{"formula": "Cu2CaSiS4", "sg": "I-42m, tetragonal", "xc": "HSE", "formation energy [eV/atom]": -1.01}
{"formula": "IrSr3O6", "sg": "Pa-3, cubic", "xc": "HSE", "calculated band gap Eg [eV]": 1.87}
{"formula": "AsSeCl", "sg": "P2_1/c, monoclinic", "xc": "r2SCAN+rVV10", "mean atomic volume [Å³/atom]": 27.4}
{"formula": "YInSe3", "sg": "R3m", "case": "(11-20) surface", "xc": "r2SCAN+rVV10", "specific surface energy [J/m²]": 0.75}
{"formula": "Pd3ScY2", "sg": "Cmcm, orthorhombic", "xc": "r²SCAN", "density ρ [g/cm³]": 7.14, "energy relative to the most stable decomposition products [meV/atom]": 17, "cohesive energy (E_coh) [eV/atom]": 4.99, "DOS(EF) [per eV per atom]": 0.70}
{"formula": "VHgAgO4", "sg": "C2/c, monoclinic", "xc": "r²SCAN", "K0 [GPa]": 60}
{"formula": "Ti2O", "sg": "Pnnm, orthorhombic", "case": "spin polarization neglected", "xc": "r²SCAN", "mean atomic volume [Å³/atom]": 12.0}
{"formula": "Zn28Ir28B", "sg": "P3, trigonal", "xc": "r²SCAN", "formation energy [eV/atom]": -0.20}
{"formula": "ZnTcO3F3", "sg": "R3", "xc": "r2SCAN+rVV10", "shear modulus G [GPa]": 36, "Young modulus [GPa]": 83}
{"formula": "TaTlO4", "sg": "P2/c, monoclinic", "xc": "HSE", "calculated min. direct gap [eV]": 3.89, "calculated band gap with SOC [eV]": 3.66}
{"formula": "CdMgSrP2", "sg": "P2_1/m, monoclinic", "case": "(201) face", "xc": "r²SCAN", "specific surface energy [J/m²]": 0.57}
{"formula": "MoZn3N4", "sg": "Pnma, orthorhombic", "xc": "HSE", "mean atomic volume [Å³/atom]": 12.6, "experiment": "MoZn3N4 (Pmn21): volume = 12.33 Å³/atom (295 K, diffraction)"}
{"formula": "Zr3Be2Pb2Si2", "sg": "P-3m1", "xc": "r²SCAN", "total magnetic moment per atom [μB/atom]": 0.00}
{"formula": "ordered Hf0.75Ti0.25", "sg": "P-6m2, hexagonal", "case": "slab: large", "xc": "r²SCAN", "remark": "−0.12 eV and −0.41 eV on other faces", "r2SCAN adsorption energy of Cl relative to that of OH [eV]": -0.13}
{"formula": "Y2LiBr3", "sg": "I4/mmm, tetragonal", "xc": "r²SCAN", "calculated min. direct gap [eV]": 0.95}
{"formula": "C15 Ir2Sr", "xc": "r²SCAN", "mean atomic volume [Å³/atom]": 19.0}
{"formula": "double perovskite HfMgLa2O6", "case": "(11-1) face", "xc": "r²SCAN", "specific surface energy [J/m²]": 1.38}
{"formula": "LiSbTeO6", "sg": "P-31c, trigonal", "xc": "r²SCAN", "formation energy [eV/atom]": -1.45}
{"formula": "Pt9Ni3Co2", "sg": "P2/m, monoclinic", "xc": "r²SCAN", "remark": "the magnetic order is undecided", "total magnetic moment per atom [μB/atom]": 0.71}
{"formula": "YBa26O26N", "sg": "P-3m1, trigonal", "xc": "r²SCAN", "formation energy [eV/atom]": -2.70}
{"formula": "RhAlO3", "sg": "R3c, rhombohedral", "case": "(0001) face", "xc": "r²SCAN", "remark": "may be polar", "specific surface energy [J/m²]": 1.86}
{"formula": "Hg2Rh5RuTi7", "sg": "I4mm, tetragonal", "xc": "r²SCAN", "density ρ [g/cm³]": 9.51, "energy relative to the most stable decomposition products [meV/atom]": 38, "cohesive energy (E_coh) [eV/atom]": 5.12, "DOS(EF) [per eV per atom]": 0.71}
{"formula": "chalcopyrite SnMgAs2", "case": "Li_Mg", "xc": "a hydrogen-like model (on r2SCAN+rVV10's band mass)", "remark": "a hydrogen-like estimate", "depth ΔE of the deepest defect level from the closer of Ec and Ev [eV]": 0.03, "dopant acceptor ionization energy EA − EV [eV]": 0.03}
{"formula": "MoHgTe2", "sg": "P-6m2, hexagonal", "xc": "r2SCAN+rVV10", "formation energy [eV/atom]": -0.20}